PBE predicts that Nb2TaN3 in P-6m2, #187 (pressure: 4 GPa) has a calculated band gap of 0.00 eV.
PET-OMAD-S (machine-learned potential) gives open-framework Si (Si24) in Cmcm, #63 a bulk modulus of 78 GPa. Experiment gives Si (Cmcm) a bulk modulus of 91 GPa (powder, synchrotron X-ray diffraction in a diamond anvil cell).
HSE06@PBE gives Sn2GeSi3N8 in Pm, #6 (ε_biax = +3.6% in the (001) plane) a calculated band gap of 2.96 eV.
MEAM (force field) predicts that PtCu in Pm-3m, #221 has a volume of 12.9 Å³ per atom.